Calculated properties

EAM (force field) gives the FeCo(100) surface (Cmmm) (slab thickness = 9.7 Å) a surface energy of 2.00 J/m².
As measured, GeBi2Te4 (R-3m) has a band gap of 0.2 eV. LDA gives GeBi₂Te₄ (R-3m) a calculated band gap of 0.48 eV.
MACE-MPA-0 (machine-learned potential) gives the NiPd(11-20) surface (R-3m) (slab thickness = 8.0 Å) a surface energy of 1.70 J/m².
PBE+D3(BJ) predicts that SnSiS₂Se₂ (Pm) has a calculated gap between filled and empty levels of 0.068 eV.
non-SCC DFTB+LJ (tight binding) gives a two-dimensional crystal of 3R-moly disulfide (2 layers thick) a calculated smallest direct gap of 2.102 eV.
As measured, SiC (phase not stated) has a mean surface energy of 2.8 J/m² (ceramic). MACE-MPA-0 (machine-learned potential) predicts that the (100) surface of SiC (Pmma) (4.5 Å film) has a surface energy of 1.64 J/m².
PBE+rVV10L gives Sn₃TiS₄Te₂Se₂ (Cm) (remark: doubtful: it includes the strain energy of another functional's geometry) an energy of mixing from TiSn3S4Te4 and TiSn3S4Se4 in the R3m structure of -10.16 meV/atom.
GGA-PBE gives Cs on the Ba site (Cs(Ba)) in Bi₂Mg₂Ba (P-3m1) (substituted fraction x = 1/6) (remark: doubtful) a substitution energy of 1.82 eV.
HSE06@PBE predicts that a two-dimensional crystal of HfSSe (P3m1) (1L nanosheet) has a calculated band gap of 1.56 eV.
GGA-PBEsol predicts that MoWTa (Amm2) has a density of states within about 0.2 eV of the Fermi level of 0.460 states/eV per atom.
PBE+D3(BJ) gives a two-dimensional crystal of silicon ditelluride (P-3m1) (2 layers thick) a cleavage energy of 0.45 J/m².
PET-OMAD-S (machine-learned potential) gives MoSiO₄ (Cmmm) a bulk modulus of 276 GPa.